| Compound | Space group | System | measured | Method | Remark | Volume [A^3/atom] |
|---|---|---|---|---|---|---|
| Sc2Se3 | Fddd | +1% biaxial strain in the (001) plane | - | HSE06 | - | 24.6 |
| triclinic AgAuGa₂Te₈ | P-1 | - | - | HISS | doubtful: it relaxed to a cell whose proportions differ from the given one's by over 8% | 29.6 |
| triclinic C₄H₁₂Br₆O₄Ta₂ | P-1 | - | volume = 14.38 Å³/atom (100 K, diffraction) | HSE06+D3 | - | 15.4 |
| hexagonal vanadium ditelluride | P-6m2 | treated as non-magnetic | VTe2 (C2/m): volume = 24.47 Å³/atom (diffraction) | rev-vdW-DF2 | - | 25.5 |
| monoclinic Ag₄Sn | C2/m | - | - | MACE-MPA-0 (machine-learned potential) | doubtful | 19.1 |
| orthorhombic ZrNbCu₂Sn₄ | Cmm2 | chemically ordered, P4mm | - | PBEsol | - | 18.9 |
| orthorhombic Al₇N₃As₃Sb | Imm2 | - | - | PBEsol | - | 17.1 |
| U2Nb | I4/mmm | - | - | HSE06 | - | 19.3 |